formula  space group  system  method  remark  result  expt.
VSeCl  C2/m  lattice parameters set to VSCl values  HSE06+D3(BJ)  doubtful: the run may have ended in a false, metastable or unconverged electronic or spin state  net spin moment 0.15 μB per atom  -
Ba6TiO8  Fm-3m  -  DFT (PBEsol)  -  directionally averaged hole effective mass (harmonic mean) 0.985 m_0; Hill-averaged shear modulus GH 43.00 GPa; polycrystalline Young's modulus (Hill) 110.3 GPa; elastic constant C11 148.0 GPa; elastic constant C12 52.87 GPa  -
ordered Zr2CTe0.5Se0.5  P-6m2  -  TPSS  -  atomic volume 17.3 Å³/atom  -
SnO2 (stannic oxide)  P21  -  N12  doubtful: this method may have relaxed the cell to another structure than the given one  calculated Eg (direct) 2.365 eV  SnO2 (rutile, P42/mnm): band gap = 3.7 eV
TiMoGeC3  P3m1  -  DFT (PBEsol)  -  formation energy per atom 0.27 eV atom⁻¹  -
Rb2SrIn  P4/mmm  -  DFT (PBEsol)  -  bulk modulus B 7 GPa  -
ordered Cd0.5Hg0.5Se  Cm  -1.5% equibiaxial strain in (001)  Stillinger-Weber (force field)  -  lowest zone-centre optic mode frequency (negative when imaginary) 52.93 cm⁻¹  -
ordered Al0.875In0.125  Fm-3m  -  PET-OMAD-S (machine-learned potential)  -  formation energy per atom 0.08 eV atom⁻¹  -
HfZrTa2Si2  Cm  -  DFT (PBEsol)  -  electronic DOS in a window of about ±0.2 eV centered on the Fermi energy 0.541 states/eV per atom; Hill-averaged shear modulus GH 121.1 GPa; polycrystalline Young's modulus (Hill) 296.9 GPa; intraband plasma frequency ωp (isotropic average) 3.968 eV; direction-averaged ρλ 13.91 10⁻¹⁶ Ω m²; νH 0.226  -
Y3Zn2In  P4/mmm  -  r2SCAN meta-GGA  -  atomic volume 23.9 Å³/atom  -
Sc3RhIn2  P4/mmm  -  r2SCAN meta-GGA  -  electronic DOS in a window of about ±0.2 eV centered on the Fermi energy 0.581 states/eV per atom  -
HfZr2S4Se2  Cm  -  rVV10  -  atomic volume 24.0 Å³/atom  -
AgAlSe2 (silver aluminium selenide)  R-3m  -  DFT (PBEsol)  -  atomic volume 19.4 Å³/atom  AgAlSe2 (I-42d): volume = 23.83 Å³/atom (diffraction)
Ag2CaO4  I41/a  -  r2SCAN meta-GGA  -  density 5.990 g/cm³; ⟨dNN⟩ 2.064 Å; lattice parameter a 5.939 Å; cell parameter along the c axis 10.06 Å; average of the 8 shortest interatomic distances from the Ca site 2.482 Å  -
BaAuZnGe2  I4mm  -  MACE-MPA-0 (machine-learned potential)  -  bulk modulus B 57 GPa  -
OsSi4P4  P1  [010] axis strained by +3%, remaining dimensions unchanged  DFT-LDA  -  calculated energy gap 1.35 eV  -
Ta2W4Nb  R-3m  -  r2SCAN+SOC  doubtful: the average over energy may be far from the value at the Fermi level itself, and can even change the other way  electronic DOS in a window of about ±0.2 eV centered on the Fermi energy 0.602 states/eV per atom  -
tetragonal silicon disulfide  -  +0.8% equibiaxial strain in (110)  r2SCAN meta-GGA  -  strain energy 0.488 meV per atom; mean in-plane stress σ∥ (positive = tensile) 0.491 GPa  -
Hf6PtAl2  P-62m  at 4 GPa  OFR2  -  electronic DOS in a window of about ±0.2 eV centered on the Fermi energy 0.789 states/eV per atom  -
ordered SnSi1.5Ge0.5C2  P3m1  -  HSE06 hybrid DFT  -  electronic DOS in a window of about ±0.2 eV centered on the Fermi energy 0.080 states/eV per atom  -
SrLaZn2Si2  P-3m1  -  DFT-LDA  -  formation energy per atom -0.58 eV atom⁻¹  -
NaSrGaF6  P312  -  MS-PBEl  -  formation energy per atom -3.05 eV atom⁻¹  -
SrAl2  I41/amd  -  HSE06 hybrid DFT  -  atomic volume 27.4 Å³/atom  -
Pd7In  I4/mmm  +1% uniaxial strain along [100]  DFT-LDA  -  electronic DOS in a window of about ±0.2 eV centered on the Fermi energy 1.307 states/eV per atom  -
NiCuIn4  P4/mmm  at 1.5 GPa  HSE06 hybrid DFT  -  calculated energy gap 0.00 eV  -
CoAg5  Cmmm  -  PET-OMat-S (machine-learned potential)  not the ground state  bulk modulus B 99 GPa  -
GaPSiS  P3m1  -  MGGAC  -  directionally averaged hole effective mass (harmonic mean) 0.489 m_0  -
Ca2RuN2  I4/mmm  -  SevenNet-l3i5 (machine-learned potential)  -  atomic volume 16.2 Å³/atom  -
Sr2BeN2  I4/mmm  -  r2SCAN meta-GGA  without LO-TO splitting  highest-frequency Γ mode without LO–TO splitting 1210 cm⁻¹  -
MoFe3Si2  P4/mmm  -  vdW-DF-C09  -  electronic DOS in a window of about ±0.2 eV centered on the Fermi energy 0.568 states/eV per atom  -
V4NbGe4  I4/m  -  DFT-LDA  -  calculated energy gap 0.00 eV  -
CdHgBe5S7  R3m  -  HSE06 hybrid DFT  -  calculated energy gap 2.26 eV  -